Calculated properties

Task: estimate the r2SCAN result for LaPt2Si [R-3m].
Answer: phonon-limited basal-plane resistivity at 300 K 13.28 micro-ohm cm, e-ph resistivity at 300 K (I ∥ c) 46.44 micro-ohm cm, electron-phonon coupling constant λ 0.406 and electron mean free path at 300 K 8.117 nm

Q: What does PBEsol give for α-Ti?
A: The phonon-limited basal-plane resistivity at 300 K is 52.15 micro-ohm cm, the e-ph resistivity at 300 K (I ∥ c) is 49.93 micro-ohm cm, the electron-phonon coupling constant λ is 0.637 and the electron mean free path at 300 K is 2.534 nm.
Experimentally, it has a resistivity of 45.35 μΩ cm (single crystal, in the basal plane, 273 K), a resistivity of 48 μΩ cm (hexagonal, single crystal, along c, 298 K) and an electron–phonon coupling constant of 0.38 (empirical, from tunnelling, Tc and specific heat).

Task: estimate the r2SCAN result for Ir2Si3 [P-3m1].
Answer: phonon-limited basal-plane resistivity at 300 K 17.40 micro-ohm cm, e-ph resistivity at 300 K (I ∥ c) 49.02 micro-ohm cm, electron-phonon coupling constant λ 0.503 and electron mean free path at 300 K 9.623 nm

Task: estimate the PBEsol result for AgAu [P4/nmm] (lattice parameters set to AgIn values).
Answer: phonon-limited basal-plane resistivity at 300 K 12.47 micro-ohm cm, e-ph resistivity at 300 K (I ∥ c) 16.15 micro-ohm cm, electron-phonon coupling constant λ 0.725 and electron mean free path at 300 K 7.696 nm

Task: estimate the r2SCAN result for HfMgB4 [P6/mmm] (1/1 superlattice).
Answer: phonon-limited basal-plane resistivity at 300 K 7.719 micro-ohm cm, e-ph resistivity at 300 K (I ∥ c) 6.377 micro-ohm cm, electron-phonon coupling constant λ 0.211 and electron mean free path at 300 K 28.48 nm

Q: What does r2SCAN give for VTiCN [P4/nmm]?
A: The phonon-limited basal-plane resistivity at 300 K is 43.38 micro-ohm cm, the e-ph resistivity at 300 K (I ∥ c) is 191.7 micro-ohm cm, the electron-phonon coupling constant λ is 1.387 and the electron mean free path at 300 K is 1.575 nm.

Q: What does PBEsol give for LaZr2Ir2 [I4/mmm] (lattice parameters set to LaTa2Ir2 values)?
A: The phonon-limited basal-plane resistivity at 300 K is 25.36 micro-ohm cm, the e-ph resistivity at 300 K (I ∥ c) is 43.33 micro-ohm cm, the electron-phonon coupling constant λ is 0.416 and the electron mean free path at 300 K is 5.491 nm.

Task: estimate the r2SCAN result for LaZrN2 [R-3m] (lattice parameters set to YZrN2 values).
Answer: phonon-limited basal-plane resistivity at 300 K 14.36 micro-ohm cm, e-ph resistivity at 300 K (I ∥ c) 12.53 micro-ohm cm, electron-phonon coupling constant λ 0.441 and electron mean free path at 300 K 9.775 nm

Q: What does PBEsol give for Cu2Al3 [P-3m1]?
A: The phonon-limited basal-plane resistivity at 300 K is 6.802 micro-ohm cm, the e-ph resistivity at 300 K (I ∥ c) is 8.541 micro-ohm cm, the electron-phonon coupling constant λ is 0.242 and the electron mean free path at 300 K is 19.45 nm.

Task: estimate the r2SCAN result for NbW5Mo2 [I4/mmm].
Answer: phonon-limited basal-plane resistivity at 300 K 4.577 micro-ohm cm, e-ph resistivity at 300 K (I ∥ c) 4.615 micro-ohm cm, electron-phonon coupling constant λ 0.238 and electron mean free path at 300 K 21.23 nm

Q: What does r2SCAN give for BaCu2Sn [R-3m]?
A: The phonon-limited basal-plane resistivity at 300 K is 20.78 micro-ohm cm, the e-ph resistivity at 300 K (I ∥ c) is 92.32 micro-ohm cm, the electron-phonon coupling constant λ is 0.462 and the electron mean free path at 300 K is 7.960 nm.

Task: estimate the PBEsol result for Ag2NiAl3 [P4/mmm] (lattice parameters set to Rh2NiAl3 values).
Answer: phonon-limited basal-plane resistivity at 300 K 5.321 micro-ohm cm, e-ph resistivity at 300 K (I ∥ c) 5.871 micro-ohm cm, electron-phonon coupling constant λ 0.214 and electron mean free path at 300 K 28.61 nm